Computed values

formula	symmetry	case	method	calculated electronic band gap [eV]	expt.
Bi2Pd	I4/mmm	-	LDA	0.00	band gap = 0 eV (a metal, no gap)
MoO3	-	sheet, +0.75% biaxial strain in its plane	PBE0@PBE	4.04	-
ordered In0.5Ga0.5N	#8	-	GW (G0W0 from PBE)	1.06	In0.5Ga0.5N (alloy, wurtzite, P63mc): band gap = 1.75 eV (film, 295 K, optical absorption)
B4V3	#71	(010) biaxial strain, ε = +2%	revPBE	0.00	-
O4TaTi	#65	(100) biaxial strain, ε = +0.75%	PBE	0.00	-
AlN	Fm-3m	at 6 GPa	GW (G0W0 from PBE)	6.34	AlN (hexagonal, P63mc) at ambient pressure: band gap = 5.9 eV (293 K)
ZrSnS4	Imma	-	HSE06	1.07	-
rutile-type zinc(II) fluoride	-	-	HSE06@PBE	6.09	band gap = 7.0 eV
niobium(III) nitride	#109	-	HSE06	0.85	NbN (δ, cubic, Fm-3m): band gap = 0 eV (a metal, no gap)
zinc silicon nitride	#166	-	GW (G0W0 from PBE)	3.20	-
barium tungsten oxide	#88	under 6 GPa	r2SCAN	5.22	-
Li2MgMn3O8	#166	-	rSCAN	2.03	-